compound	space group	case	measured	functional	remark	result
hexagonal Rb2MnF6	-	in the ferromagnetic phase	Rb2MnF6 (P63mc): a = 5.855, c = 9.503 Å (diffraction); Rb2MnF6 (hexagonal, K2MnF6 type, P63mc): density 3.98 g/cm³ (X-ray density)	r2SCAN	-	a-axis lattice constant 5.898 Å; lattice constant c 9.572 Å; ρ_calc 3.914 g/cm³; ⟨dNN⟩ 2.068 Å
ZrNi2Si2	I4/mmm	+2% biaxial (001) strain at constant perpendicular cell length	-	r2SCAN	-	⟨dNN⟩ 2.410 Å; distance from zirconium to the closest atom in its first coordination shell 2.951 Å; maximum distance from Zr to its first-shell neighbors 3.077 Å
NaCdI3	R-3	biaxial ε∥ = -1%, (0001) plane	-	PBEsol	-	volume 35.3 Å³ per atom
Ce2PdIn8	P4/mmm	at p = 1 GPa	Ce2PdIn8 (P4/mmm) at ambient pressure: band gap 0 eV (a metal, no gap)	r2SCAN	-	theoretical electronic band gap 0.00 eV
fcc Kr	Fm-3m	-	electron mass 0.5 m_e (solid, from Wannier series of methyl iodide impurity, impurity absorption spectra)	mTASK	-	effective mass of electrons 0.49 mₑ
TiTa3CN3	P3m1	-	-	MACE-MPA-0 (machine-learned potential)	-	lowest zone-center optical phonon frequency (negative if imaginary) 59.45 cm-1
C11b MoGe2	-	under uniaxial strain of +1.5% in the [100] direction	unstrained MoGe2 (phase not stated): band gap 0 eV (metallic, no gap)	TASK	-	theoretical electronic band gap 0.00 eV
VTi2Si3C6	P3m1	-	-	r2SCAN+rVV10	-	electronic density of states near the Fermi level (within about 0.4 eV) 0.276 states/eV per atom
GdAu2Mg	Fm-3m	-	-	PBEsol	-	elastic tensor component C12 77.10 GPa; elastic tensor component C44 13.48 GPa; largest single-site spin moment (m_max) 7.000 μ_B; isotropic Poisson ratio (VRH) 0.417; polycrystalline longitudinal sound velocity 3.098 km s⁻¹; polycrystalline transverse sound velocity 1.171 km s⁻¹
Zr2Al3	Cmcm	-	Zr2Al3 (orthorhombic Zr2Al3 type (oF40), Fdd2): formation enthalpy -298 kJ/mol (298 K, solution calorimetry in liquid Al)	PET-MAD-S 1.6 (machine-learned potential)	-	E_form -0.51 eV per atom
ordered Mg0.25Cd0.5Hg0.25Se	P3m1	-	-	PBE0	-	theoretical electronic band gap 1.84 eV
MoCoPt2	Pmm2	spins 90° spiral	-	HSE06	-	theoretical electronic band gap 0.00 eV
CuBSSe	Cc	biaxial ε∥ = +1.6%, (100) plane	-	sX-LDA	-	theoretical minimum direct band gap 2.361 eV; 50th-percentile optical transition energy 6.319 eV
ST12 Si	-	-	Si (phase not stated): smallest direct gap 3.4 eV (4.2 K, at Γ point)	B1WC	-	theoretical minimum direct band gap 2.157 eV
Mn2FeAl3	P4/mmm	-	-	PET-OMat-S (machine-learned potential)	-	K0 122 GPa
Pu2O3	P-3m1	-	-	PBEsol	-	GH 48.00 GPa; polycrystalline Young's modulus (Hill) 130.4 GPa; elastic tensor component C11 233.7 GPa; elastic tensor component C12 146.5 GPa; elastic tensor component C13 115.3 GPa; elastic tensor component C33 180.4 GPa
B4SbAsP2	Pm	[010]–[001] shear strain: +1.5%	-	GFN1-xTB (tight binding)	-	hole effective mass (harmonic mean over directions) 0.255 mₑ; energy difference ΔE with respect to the unstrained lattice 0.882 meV per atom; shear stress τ 1.414 GPa
Li2YAsO4	P2/m	-	-	PBEsol	-	E_form -2.13 eV per atom
Hf5Pd3	P4/mmm	-	-	r2SCAN	-	volume 19.0 Å³ per atom
YCo	Cmcm	under uniaxial strain of -3% in the [100] direction	-	TPSS	-	theoretical electronic band gap 0.00 eV
NbNi3	Pmmn	[010]–[100] shear strain: +2.25%	-	LDA	-	theoretical electronic band gap 0.00 eV
Mg2Ni3As	R-3m	-	-	HSE06	doubtful: it includes the strain energy of another functional's geometry	E_form -0.44 eV per atom
TiFe2In	P4/mmm	udud magnetic order	-	r2SCAN	doubtful	volume 15.2 Å³ per atom
RaO	F-43m	-	-	HSE06	-	theoretical minimum direct band gap 3.986 eV; GH 9.77 GPa; polycrystalline Young's modulus (Hill) 27.48 GPa; relative energy (rocksalt phase = 0) 41.23 meV per atom; isotropic Poisson ratio (VRH) 0.406; polycrystalline longitudinal sound velocity 2.945 km s⁻¹
Cs2CdPb	Cmcm	-	-	SG4	-	volume 45.9 Å³ per atom
Ga6As3P2Sb	Cm	+3% uniaxial strain along [001]	-	HSE06	doubtful	refractive index at a wavelength of 589 nm 4.420; optical extinction coefficient at a wavelength of 589 nm 0.888
Sr2Pt3CuSn4	P-4m2	-	-	SOGGA	-	volume 22.3 Å³ per atom
Hf2Rh2Zn	Immm	-	-	SOGGA	-	volume 16.8 Å³ per atom
Cu2PtAl3	P4/mmm	-	-	EAM (force field)	doubtful: it relaxed to a cell whose proportions differ from the given one's by over 8%	elastic tensor component C11 61.74 GPa; elastic tensor component C12 99.06 GPa; elastic tensor component C13 86.12 GPa; elastic tensor component C33 181.8 GPa; elastic tensor component C44 42.83 GPa
BaGe2Te3	P-3m1	-	-	HSE06	-	theoretical minimum direct band gap 1.417 eV; hole effective mass (harmonic mean over directions) 2.036 mₑ
BeCu2SiSe4	Amm2	-	-	SevenNet-0 (machine-learned potential)	-	volume 20.1 Å³ per atom
VCrIr6	P4/mmm	-	-	HSE06	-	theoretical electronic band gap 0.00 eV